{"formula": "monoclinic LiSb₃O₈(111) slab", "sg": "P2₁/c", "xc": "DFT-r2SCAN", "γ_surf [J/m²]": 1.37}
{"formula": "triclinic Sr₂CaHgHf₂ZrTiO₁₂", "sg": "P1", "xc": "DFT-r2SCAN", "ΔHf [eV/atom]": -3.24}
{"formula": "trigonal Sb(BO₃)(TeO₃)", "sg": "P31c", "xc": "r²SCAN+rVV10", "G-modulus [GPa]": 48, "Young's modulus (Y) [GPa]": 117}
{"formula": "cubic LiTi₆N₈", "sg": "Fm-3m", "xc": "r²SCAN, from the optical spectrum", "free-carrier plasma energy [eV]": 4.76}
{"formula": "tetragonal SnS", "sg": "P4₁2₁2", "xc": "r²SCAN+rVV10", "theoretical density [g cm⁻³]": 4.96, "decomposition energy (negative if stable) [meV per atom]": 41, "atomisation energy per atom [eV/atom]": 3.75, "measured": "SnS (Pnma): cohesive energy 682 kJ/mol, or 3.53 eV per atom (heats of formation); SnS (herzenbergite, Pnma): density 5.197 g/cm³ (calculated from X-ray cell)"}
{"formula": "tetragonal Be₃SiSb₂Te₂", "sg": "P-4m2", "xc": "r²SCAN+rVV10", "bulk modulus [GPa]": 63}
{"formula": "MgPt2O4", "sg": "P42/mmc", "case": "(100) surface", "xc": "DFT-r2SCAN", "γ_surf [J/m²]": 0.01}
{"formula": "rhombohedral Ni₂O₃(10-14) slab", "sg": "R-3c", "xc": "DFT-r2SCAN", "vacuum work function [eV]": 6.45}
{"formula": "bismuthinite (Bi₂S₃)", "case": "(100) face", "xc": "r²SCAN+rVV10", "γ_surf [J/m²]": 0.30}
{"formula": "cubic BaSrO₂", "sg": "Fd-3m", "xc": "r²SCAN+rVV10", "net magnetic moment μ [μ_B/atom]": 0.00}
{"formula": "trigonal CaNb₂O₆", "sg": "P-3", "case": "gap: HSE06, wavelength: 589, thickness: 500", "xc": "an independent-particle absorption spectrum (r²SCAN, shifted to HSE06's gap)", "theoretical optical absorption edge minus bandgap [eV]": 0.02, "refractive index at 589 nm": 2.10, "optical anisotropy Δn (589 nm)": 0.246, "measured": "CaNb2O6 (Pbcn): refractive index 2.19 (along c, immersion in S-Se melts)"}
{"formula": "trigonal LiSnMoF₆", "sg": "P-31c", "xc": "r²SCAN+U", "G-modulus [GPa]": 19, "Young's modulus (Y) [GPa]": 52}
{"formula": "hexagonal Sc₄AsSe₃(20-21) slab", "sg": "P6₃/mmc", "xc": "DFT-r2SCAN", "γ_surf [J/m²]": 0.92}
{"formula": "hexagonal Bi₂Ge₂Te₅", "xc": "r²SCAN+rVV10", "net magnetic moment μ [μ_B/atom]": 0.00}
{"formula": "γ-GaSe", "sg": "R3m", "xc": "r²SCAN+rVV10", "theoretical band gap [eV]": 1.43, "measured": "band gap 2.0 eV"}
{"formula": "tetragonal Bi₂MnO₄", "sg": "P4₂/mbc", "xc": "r²SCAN+U", "net magnetic moment μ [μ_B/atom]": 0.00}
{"formula": "orthorhombic CoB(210) slab", "sg": "Pnma", "case": "without spin polarization", "xc": "DFT-r2SCAN", "γ_surf [J/m²]": 2.43}
{"formula": "monoclinic NaRhGeO₄", "sg": "P2₁/m", "xc": "DFT-HSE06", "theoretical band gap [eV]": 3.68}
{"formula": "monoclinic Cu₂₁OTe₁₆", "sg": "Pm", "xc": "DFT-PBEsol", "bulk modulus [GPa]": 57}
{"formula": "orthorhombic NdSb₂", "sg": "Cmce", "xc": "linear response in r²SCAN", "λep (r2SCAN)": 0.34}
{"formula": "trigonal Pt₅Te₆(11-24) slab", "sg": "P-31c", "xc": "r²SCAN+D4", "γ_surf [J/m²]": 0.41}
{"formula": "orthorhombic YCoC₂", "sg": "Amm2", "xc": "r²SCAN, at 300 K with vibrations", "r2SCAN volume at 300 K including vibrational effects [Å^3/atom]": 12.06}
{"formula": "hexagonal MgMo₂N₃", "sg": "P6₃/mmc", "xc": "DFT-r2SCAN", "G-modulus [GPa]": 182, "Young's modulus (Y) [GPa]": 450}
{"formula": "orthorhombic HfTa₂Nb₅", "sg": "Cmmm", "xc": "DFT-r2SCAN", "ΔHf [eV/atom]": 0.04}